DFT results

r²SCAN gives ScTiSb (space group No. 129) a volume of 21.0 Å³ per atom.

r2SCAN, from the optical spectrum gives NbVCo (space group No. 38) a plasma energy of the free electrons of 1.66 eV.

PBEsol+DMFT at 600 K with no U on the anions, paramagnetic, at long wavelengths gives RaCo2(PO4)2 (space group No. 147) a long-wave refractive index by DMFT of 1.656.

linear response in r2SCAN predicts that Y2NiIn2Sn4 (space group Cmmm) has an electron-phonon coupling λ of 0.40.

HSE06 gives CaMg3SiN4 (space group No. 88) a calculated band gap of 3.72 eV.

r²SCAN gives Ni3In4 (space group C2/m) a shear modulus of 34 GPa and a Young's modulus of 90 GPa.

HSE06 gives Ba2Sc2O5 (space group No. 46) a calculated band gap of 4.32 eV.

r²SCAN predicts that Ni3B (space group Pnma) has a volume of 9.2 Å³ per atom. Measurements on it find a volume of 9.48 Å³/atom (293 K, diffraction).

derived from AMSET without the carriers' screening of phonons (r2SCAN's bands fitted to HSE06's, with spin-orbit coupling), and from the phonons' Boltzmann equation (r2SCAN) predicts that CaCu2O4 (space group No. 88) has a peak figure of merit with electrons at 900 K for the lattice scaled from 300 K of 0.121.

HSE06 gives HgCrTeO6 (space group No. 15) a calculated band gap of 2.86 eV.

r2SCAN+rVV10 gives Ag4Hg3Sn2Se9 (space group P1) a volume of 26.9 Å³ per atom.

HSE06 predicts that copper zinc tin sulphide (space group No. 121) has a net moment of 0.00 μB per atom.